Computed values

## tetragonal NiCo7Fe8 (P4/mmm), at 3 GPa
GGA-PBE results
cell volume per atom: 11.3 A^3/atom

## epsilon-SnAg3 (Pmmn), biaxially strained by -2.4% in the (001) plane
GGA-PBEsol results
cell volume per atom: 17.9 A^3/atom
experiment: unstrained SnAg3 (Pmmn): volume 18.49 Å³/atom (diffraction)

## antifluorite K2Te
CHGNet 0.3.0 (machine-learned potential) results
cell volume per atom: 47.0 A^3/atom
experiment: volume 45.15 Å³/atom (diffraction)

## tetragonal VO2 (I4/mmm), biaxially strained by -1% in the (100) plane
MACE-MPA-0 (machine-learned potential) results
cell volume per atom: 24.4 A^3/atom
experiment: unstrained VO2 (P21/c): volume 9.84 Å³/atom (diffraction)

## WCo2Al (Fm-3m)
MACE-MPA-0 (machine-learned potential) results
cell volume per atom: 12.5 A^3/atom

## orthorhombic CoTaSi2 (Pmmm)
PET-OMat-S (machine-learned potential) results
cell volume per atom: 13.3 A^3/atom

## gray antimony (Sb), biaxially strained by +1% in the (0001) plane
SevenNet-0 (machine-learned potential) results
cell volume per atom: 32.4 A^3/atom
experiment: unstrained Sb (R-3m): volume 30.21 Å³/atom (299 K, diffraction)

## ZnIn2Se4 (Fd-3m)
MACE-MPA-0 (machine-learned potential) results
cell volume per atom: 25.7 A^3/atom
experiment: ZnIn2Se4 (I-4): volume 26.60 Å³/atom (diffraction)

## tetragonal NbTiSr2O6 (P4/mmm)
PW91 results
cell volume per atom: 13.0 A^3/atom

## hexagonal Co6NbTa (P-6m2), +1.2% strain applied along the [0001] axis
r²SCAN results
cell volume per atom: 11.8 A^3/atom

## hexagonal CuAl (P-6m2)
GGA-PBEsol results
cell volume per atom: 13.3 A^3/atom
experiment: CuAl (C2/m): volume 14.03 Å³/atom (diffraction)

## NbMo (Pm-3m)
GGA-PBE results
cell volume per atom: 16.8 A^3/atom